DFT results

[PET-OMAD-S (machine-learned potential)] bismuth antimonide Bi3Sb (space group #160), (0001) biaxial strain, ε = +1%: minimum optical phonon frequency ω_min at the Γ point (imaginary modes negative) = 48.80 cm^-1
[DFT (PBEsol)] Mn3Co3Ga2 (space group P-4m2): V/N = 11.6 A^3/atom
[DFT (PBEsol)] CuGaSe2 (copper gallium selenide) (space group #141): near-Fermi-level density of states (DOS, window half-width ≈ 0.2 eV) = 0.399 states/eV per atom
[SevenNet-l3i5 (machine-learned potential)] face-centered cubic cobalt: V/N = 10.9 A^3/atom [measured: volume = 11.13 Å³/atom (diffraction)]